First-principles data

HfTcSb [I4/mmm] / r2SCAN meta-GGA / atomic volume 20.3 Å³ per atom
Cu2NiF8 [P2/c] / r²SCAN+U / atomic volume 10.7 Å³ per atom
BaRh₂SiS₆ [P-1] / r2SCAN meta-GGA / atomic volume 22.1 Å³ per atom
LiNiGa₂ [Fm-3m] / r2SCAN meta-GGA / atomic volume 12.4 Å³ per atom
MnAl₂O₅ [Cmcm] / HSE06 hybrid DFT / atomic volume 9.7 Å³ per atom
magnesium thioaluminate [Pna2₁] / r²SCANh / atomic volume 21.9 Å³ per atom; vs experiment: MgAl2S4 (Pnma): volume = 19.10 Å³/atom (diffraction)
YZr3C2O2 [R-3m] / r2SCAN meta-GGA / atomic volume 13.1 Å³ per atom
NiHfTe₄ [Pmn2₁] / r²SCAN+rVV10 / atomic volume 27.4 Å³ per atom
silicon monoxide [Cmcm] / r²SCAN+rVV10 / atomic volume 13.1 Å³ per atom
BTe [P-3m1] / r²SCAN+rVV10 / atomic volume 21.1 Å³ per atom
BaLa3Y2ScHfO12 [P1] / r2SCAN meta-GGA / atomic volume 14.6 Å³ per atom
YFeSc₂O₆ [P2₁] / r²SCAN+U / atomic volume 11.3 Å³ per atom
Al₃O₅H [C2/c] / r2SCAN meta-GGA / atomic volume 7.8 Å³ per atom
V₃O₄ [Fmmm] / r²SCAN+U / atomic volume 10.1 Å³ per atom
AlRhO₃ [R-3] / r2SCAN meta-GGA / atomic volume 9.6 Å³ per atom
Cs₂BiCu₃F₁₁ [Cm] / r²SCAN+U / atomic volume 17.2 Å³ per atom
PtGe2 [Pnnm], no spin / r2SCAN meta-GGA / atomic volume 17.7 Å³ per atom; vs experiment: PtGe2 (Pnnm): volume = 17.39 Å³/atom (diffraction)
BiScO₂ [P-1] / r²SCAN+rVV10 / atomic volume 16.8 Å³ per atom
Sr₂Nb₂O₅ [P4/mmm] / r2SCAN meta-GGA / atomic volume 14.3 Å³ per atom
wurtzite copper(I) iodide / r2SCAN meta-GGA / atomic volume 27.3 Å³ per atom; vs experiment: volume = 28.51 Å³/atom (diffraction)
CaBi₂SnO₈ [P2] / r2SCAN meta-GGA / atomic volume 13.3 Å³ per atom
SrRhO₃ [Pnma] / r2SCAN meta-GGA / atomic volume 12.1 Å³ per atom
Ca₃Ti₂VN₆ [P-3m1] / r2SCAN meta-GGA / atomic volume 11.3 Å³ per atom
CuHgO₂ [C2/m] / HSE06 hybrid DFT / atomic volume 14.6 Å³ per atom
Fe₁₁O₁₆ [Cc] / r²SCAN+U / atomic volume 10.9 Å³ per atom
quaternary Heusler TiFeCoSn / r2SCAN meta-GGA / atomic volume 14.0 Å³ per atom
MgAg₂ [Immm], NSP calculation / r2SCAN meta-GGA / atomic volume 17.7 Å³ per atom
magnesium hafnate [Pc] / r2SCAN meta-GGA / atomic volume 11.4 Å³ per atom
Mo₃CrC₃ [Pmn2₁] / r2SCAN meta-GGA / atomic volume 10.8 Å³ per atom
NaScGaZr₂N₅ [P3m1] / r²SCANh / atomic volume 12.3 Å³ per atom
ZnVO2 [R-3m] / r2SCAN meta-GGA / atomic volume 9.8 Å³ per atom
cubic double perovskite barium yttrium ruthenate / r2SCAN meta-GGA / atomic volume 14.6 Å³ per atom; vs experiment: volume = 14.50 Å³/atom (diffraction)